Calculated properties

When MgHgTe2 (P-4m2) (+0.5% biaxial strain in the (001) plane) is calculated with r2SCAN, the mean atomic volume is 35 A^3/atom. We ran HSEsol on In7N3As3Sb (Imm2) and found that its mean atomic volume is 22 A^3/atom. In experiments on ScPtSn (P-62c), the volume is 19.13 Å³/atom (diffraction). When ScPtSn (P63mc) is calculated with optPBE-vdW, the mean atomic volume is 21 A^3/atom. Experimentally, CuInO2 (R-3m) has a volume of 13.60 Å³/atom (diffraction). We ran PBEsol+D3 on delafossite CuInO₂ and found that its mean atomic volume is 14 A^3/atom. When CdSeTe₂Zn₂ (P2) (uniaxial strain ∥ [010]: +1.2%) is calculated with PET-OMAD-S (machine-learned potential), the mean atomic volume is 25 A^3/atom. When Ba₂In₂P₄Sr (C2/m) is calculated with SOGGA, the mean atomic volume is 27 A^3/atom. We ran PET-MAD-S 1.6 (machine-learned potential) on Br₃I₂InTl₄ (C2/m) and found that its mean atomic volume is 40 A^3/atom. In the lab, ZrO2 (P21/c) shows a volume of 11.74 Å³/atom (diffraction). When anatase-type ZrO2 (I41/amd) is calculated with rigid-ion Morse (force field), the mean atomic volume is 14 A^3/atom. When NZr₄ (Pm3̄m) is calculated with SCAN, the mean atomic volume is 19 A^3/atom. We ran r²SCAN+SOC on ZrHfNbN3 (P3m1) (-2.25% biaxial strain in the (0001) plane) and found that its mean atomic volume is 11 A^3/atom. When CTi₂ (P3̄m1) is calculated with MACE-MPA-0 (machine-learned potential), the mean atomic volume is 13 A^3/atom. We ran HISS on InScY4Sb6 (Cm) and found that its mean atomic volume is 35 A^3/atom. When P₂ScTi (P4/mmm) is calculated with HSE06, the mean atomic volume is 17 A^3/atom. We ran LDA on Ba₂O₆SbTl (I4/m) and found that its mean atomic volume is 15 A^3/atom. We ran PET-MAD-S 1.6 (machine-learned potential) on BiF₈HgSb (Cm) and found that its mean atomic volume is 16 A^3/atom. We ran vdW-DF on AsIn₄Sb₃ (P3m1) and found that its mean atomic volume is 37 A^3/atom. We ran PBEsol on CaCl₄Sr (P4/mmm) and found that its mean atomic volume is 26 A^3/atom. When CdTe₄Zn₃ (P4̄3m) is calculated with r2SCAN, the mean atomic volume is 30 A^3/atom. We ran PBEsol on Li2MgGeTe4 (I-4) (-1% biaxial strain in the (001) plane) and found that its mean atomic volume is 30 A^3/atom. We ran PBEsol on pyrite-type N₂Si and found that its mean atomic volume is 7 A^3/atom. When TaRh2 (Cmcm) is calculated with LDA, the mean atomic volume is 14 A^3/atom. When K2MgGeTe4 (I-42m) is calculated with B3PW91, the mean atomic volume is 34 A^3/atom. When AcNa₂Se₄Y (P2/m) is calculated with r2SCAN, the mean atomic volume is 28 A^3/atom. When CoPdV₆ (Pm3̄) is calculated with BEEF-vdW, the mean atomic volume is 13 A^3/atom. When Cs2AsBr5 (I4mm) is calculated with r2SCAN, the mean atomic volume is 40 A^3/atom. We ran LDA on Cr₂Rh (Fd3̄m) and found that its mean atomic volume is 12 A^3/atom. We ran mBEEF on Ag₂BaTe₂ (P3̄m1) and found that its mean atomic volume is 31 A^3/atom. When Al3NP2 (P3m1) (at 20 GPa) is calculated with r2SCAN, the mean atomic volume is 15 A^3/atom. When Al₃MnRh₂ (P4/mmm) is calculated with HSE06, the mean atomic volume is 14 A^3/atom. In the lab, B2Mn (P6/mmm) shows a volume of 7.93 Å³/atom (diffraction). We ran HISS on AlB2-type B₂Mn and found that its mean atomic volume is 8 A^3/atom. When AsHfPZr (R3m) is calculated with LAK, the mean atomic volume is 20 A^3/atom. Experiment gives O4VY (I41/amd) a volume of 13.28 Å³/atom (diffraction). When zircon-type O₄VY is calculated with r2SCAN, the mean atomic volume is 13 A^3/atom.